Co replacing C in SiC2N4 (Pn-3m) (1 in 16) was studied in hybrid DFT (HSE06) (remark: doubtful), where its calculated max. energy gap near EF equals 2.041 eV.

A neutral missing Hg atom in HgNiF6 (R-3) (32-atom cell) was studied in hybrid DFT (HSE06), where its calculated max. energy gap near EF equals 2.321 eV, its calculated highest occupied to lowest unoccupied eigenvalue gap equals 0.000 eV, its total spin moment per cell equals 2 μB and its largest on-site spin moment equals 0.263 μB.

Within GW (G₀W₀@r²SCAN), ordered Mg2.5Zn0.5N2 (Pmmn) is found to have a calculated max. energy gap near EF of 2.071 eV and a calculated highest occupied to lowest unoccupied eigenvalue gap of 2.071 eV.

Al4GaB7P12 (P3m1) (middle pair) was studied in B3PW91, where its calculated max. energy gap near EF equals 1.407 eV and its calculated highest occupied to lowest unoccupied eigenvalue gap equals 1.407 eV.

A neutral missing I atom in a sheet of Sc2S2BrI (36-atom cell) was studied in DFT (LDA), where its calculated max. energy gap near EF equals 1.896 eV and its calculated highest occupied to lowest unoccupied eigenvalue gap equals 0.000 eV.

diamond cubic Si was studied in evGW0@r²SCAN, where its calculated max. energy gap near EF equals 1.028 eV and its calculated highest occupied to lowest unoccupied eigenvalue gap equals 1.028 eV. When it is measured, the band gap is 1.11 eV (298 K).

Within DFT (r2SCAN), a neutral missing S atom (site 4 of 5) in Zn5CdS5Se (Cm) (36-atom cell) is found to have a calculated max. energy gap near EF of 1.721 eV and a calculated highest occupied to lowest unoccupied eigenvalue gap of 1.721 eV.

A neutral missing F atom (4-fold site) in SrCsF3 (P4/mbm) (40-atom cell) was studied in hybrid DFT (HSE06), where its calculated max. energy gap near EF equals 6.377 eV, its calculated highest occupied to lowest unoccupied eigenvalue gap equals 1.311 eV, its total spin moment per cell equals 1 μB and its largest on-site spin moment equals 0.027 μB.

Within hybrid DFT (HSE06), Zn replacing Cu in CuYOSe (P4/nmm) (1 in 8) is found to have a calculated max. energy gap near EF of 1.857 eV and a calculated highest occupied to lowest unoccupied eigenvalue gap of 0.000 eV. Experimentally, undoped CuYOSe (tetragonal, P4/nmm) has an optical gap of 2.58 eV (powder, direct, diffuse reflection).

Within hybrid DFT (HSE06), Zn substituting for In (site 2 of 2) in Bi3InO6 (R-3) (1 in 4) is found to have a calculated max. energy gap near EF of 2.998 eV, a calculated highest occupied to lowest unoccupied eigenvalue gap of 0.000 eV, a total spin moment per cell of 1 μB and a largest on-site spin moment of 0.093 μB.

A neutral missing Mg atom (site 3 of 3) in VMg5O6 (C2/m) (36-atom cell) was studied in DSH (remark: doubtful), where its calculated max. energy gap near EF equals 3.208 eV.

Within hybrid DFT (HSE06), MnRb2F5 (P4/mmm) is found to have a calculated max. energy gap near EF of 4.133 eV, a calculated highest occupied to lowest unoccupied eigenvalue gap of 4.133 eV and a largest on-site spin moment of 3.463 μB. Measurements on it find an ordered moment of 3.3 μB (for Mn, neutron powder diffraction).